We ran PBEsol+DMFT at 300 K with a fixed double counting on SrLaFeTiSiN3 (P4/nmm) (double counting: fixed, bands: pbesol, kelvin: 300) and found that its proportion of states on the magnetic ions at the poorer edge of the DMFT band gap, defined as 0 if the gap is absent or set by a broad band is 0.00 %.

When CoCuBe intermetallic (P4/mmm) (double counting: fixed, bands: r2scan, kelvin: 600) is calculated with r2SCAN+DMFT at 600 K with a fixed double counting, paramagnetic, the DMFT spectral gap in the paramagnetic state is 0.0 eV, the DMFT mass enhancement is 1.41, the γ_DMFT per f.u. is 5.8 mJ/(mol K²), the largest screened local moment along one axis from paramagnetic DMFT is 0.22 μB and the maximum DMFT instantaneous local moment √⟨m_z²⟩ is 1.32 μB.

Experiment gives MnO (manganosite, Fm-3m) a band gap of 3.6 eV. When MnO (manganese oxide) (Pca21) is calculated with r2SCAN+U, the calculated Eg is 1.0 eV.

We ran hybrid DFT (HSE06) on MgNi4CrO7 (magnesium nickel chromium oxide) (C2/m) and found that its calculated min. direct gap is 1.93 eV, its mass density is 5.66 g/cm^3 and its energy above the convex hull of competing phases is 82 meV per atom.

We ran DFT (r2SCAN) on N4Si2Ti (I-42d) and found that its net magnetic moment μ is 0.0 μ_B/atom.

When VNiSb (vanadium nickel antimonide) (F-43m) is calculated with r2SCAN+rVV10, the net magnetic moment μ is 0.7 μ_B/atom.

When CuZn (Pm-3m) is measured, the bulk modulus is 116.2 GPa (from measured elastic constants). We ran DFT (r2SCAN) on B2 CuZn and found that its compression modulus is 136 GPa.

We ran r2SCAN+U on Mn2IrO6 (manganese iridium oxide) (P42/mnm) and found that its mean atomic volume is 10 Å³ per atom.

When ZrNbMoS5 (zirconium niobium molybdenum sulfide) (P-1) is calculated with r2SCAN+rVV10, the mean atomic volume is 19 Å³ per atom.

When Mg2MnAl3 (Ama2) is calculated with DFT (r2SCAN), the net magnetic moment μ is 0.0 μ_B/atom.

We ran DFT (r2SCAN) on Sc4Si3 (scandium silicide) (I-43d) and found that its E_f is -0.8 eV/atom.

When InSn3Sb (C2/m) is calculated with r2SCAN+rVV10, the E_f is 0.0 eV/atom.